formula, space group, system, experiment, theory, remark, result
Cl2Sn, C2/m, (100) in-plane biaxial strain of +1.2%, unstrained Cl2Sn (Pnma): volume 26.49 Å³/atom (diffraction), rVV10, -, average volume per atom 27.8 Å^3/atom
C3OZr4, Cmmm, using the Ti4C3O cell parameters, -, r2SCAN, -, ρ(300 K) 8.7 micro-ohm cm
AlBN2, R3m, [0001] axis strained uniaxially by +0.75%, -, AM05, -, calculated E_g (direct) 3.701 eV
H4In3Se4Tl, P1, using the TlIn3H4S4 cell parameters, -, MACE-MPA-0+D3(BJ) (machine-learned potential), without LO-TO splitting, highest-frequency Γ mode without LO–TO splitting 4249 cm⁻¹
SrMoF6, I4/m, -2% uniaxial strain along [110], -, MACE-MPA-0 (machine-learned potential), doubtful, "total energy per atom referenced to zero strain 2.849 meV per atom; uniaxial stress (+ tensile, − compressive) -1.559 GPa"
InS, R-3m, +1.5% shear strain between [11-20] and [0001], -, rVV10, -, total energy per atom referenced to zero strain 0.185 meV per atom; shearing stress (τ) 0.144 GPa
AlAuTi, P-6m2, -, -, PBEsol+DMFT, -, long-time d-shell moment in the paramagnet (maximum over sites) 0.367 μ_B; maximum instantaneous local moment of a d shell 1.694 μ_B; ratio of the quasiparticle effective mass to the band mass 1.323
Mg4S4SeTeZn2, Cm, shear strain of +4.5% between the [001] and [010] directions, -, r2SCAN, without LO-TO splitting, highest-frequency Γ mode without LO–TO splitting 352 cm⁻¹
Cu2Na2Se4Zr, C2/m, -, -, r2SCAN, -, average volume per atom 20.9 Å^3/atom
Cl6KRb2Tl, R-3, -, -, r2SCAN, -, average volume per atom 32.8 Å^3/atom
In2Ga2SeS3, Pm, -, -, r2SCAN, -, ΔE_f -0.60 eV/atom
CsNa2Sb, Fm-3m, -, -, RPA@r2SCAN, -, ΔE_f -0.52 eV/atom
CsH2I4K, I422, at 1.5 GPa, -, LDA, -, lowest ω_opt(Γ) (< 0 if imaginary) 10.52 cm⁻¹
Pb5S2Se3, I4/mmm, (001) in-plane biaxial strain of +3%, -, AM05, -, average volume per atom 29.0 Å^3/atom
Br3ClH3I2La3, Cm, -, -, PET-OMat-S+D3(BJ) (machine-learned potential), -, lowest ω_opt(Γ) (< 0 if imaginary) 56.45 cm⁻¹
In2CF2, P-3m1, -, -, HSE06, -, calculated band gap E_g 0.40 eV